First-principles data

## chalcopyrite TlAgSe2 (space group I-42d)
hybrid DFT (HSE06) results
calculated least direct gap: 0.06 eV
density: 6.65 g/cm³
energy above competing phases: -36 meV/atom

## ZnMg₂Sb₂ (space group P3m1)
hybrid DFT (HSE06) results
calculated least direct gap: 1.33 eV

## PaScCeO₆ (space group Cmcm)
r²SCAN+U results
calculated least direct gap: 2.33 eV

## silver bismuth tetraiodide (space group P2/m)
hybrid DFT (HSE06) results
calculated least direct gap: 2.11 eV
density: 5.38 g/cm³
energy above competing phases: 35 meV/atom
experimental value: AgBiI4 (alloy, Fd-3m): smallest direct gap = 1.8 eV (film, UV-vis absorption)

## Zn(OH)₂·H₂O (space group P2₁)
hybrid DFT (HSE06) results
calculated least direct gap: 4.85 eV

## Hg₂Ag₂BaS₄ (space group Pccm)
r²SCAN+rVV10 results
calculated least direct gap: 2.15 eV

## Al₃AgTe₅ (space group P4̄)
hybrid DFT (HSE06) results
calculated least direct gap: 1.49 eV

## SnKSbI₆ (space group P312)
hybrid DFT (HSE06) results
calculated least direct gap: 2.59 eV

## WSb2O6 (space group P-1)
r²SCANh results
calculated least direct gap: 2.49 eV
calculated band gap with spin-orbit coupling: 2.48 eV
density: 6.80 g/cm³
energy above competing phases: -18 meV/atom
experimental value: WSb2O6 (tungstibite, P21212): density = 6.9 g/cm³ (single crystal); WSb2O6 (P-1): band gap = 2.42 eV (nanostructure, UV-vis absorption edge of a suspension)

## FeMnNaH₇ (space group R3m)
DFT (PBE) results
calculated least direct gap: 1.11 eV

## Li3ScO3 (space group R-3c)
DFT (r2SCAN) results
calculated least direct gap: 3.76 eV

## PNH₂I₄ (space group P1)
hybrid DFT (HSE06) results
calculated least direct gap: 2.49 eV

## Cu₂IBr (space group P4̄m2)
hybrid DFT (HSE06) results
calculated least direct gap: 2.35 eV

## Ca2TiO4 (space group Fd-3m)
r²SCANh results
calculated least direct gap: 5.57 eV
density: 3.41 g/cm³
energy above competing phases: 90 meV/atom

## PdHgF₆ (space group R3̄)
hybrid DFT (HSE06) results
calculated least direct gap: 3.70 eV

## Tl2Ca3(CN2)4 (space group C2/m)
hybrid DFT (HSE06) results
calculated least direct gap: 2.82 eV